DFT results

Crystal	Symmetry	Case	Theory	Remark	Ionization energy [eV]	lab value
ZnTe	-	thin film exposing the (10-10) face, around 11 angstroms thick, outermost tellurium swapped out for selenium	WC	-	5.4	-
CdTe	-	(110) slab, d_slab = 11.4 Å	DFT-r2SCAN	-	5.5	ionisation energy 5.8 eV ((110) face)
GaCuS2	P3m1	(11-20) slab, d_slab = 5.6 Å	DFT (LDA)	-	5.6	-
HfSTe	P3m1	isolated sheet, 1-layer	rev-vdW-DF2	doubtful	4.7	-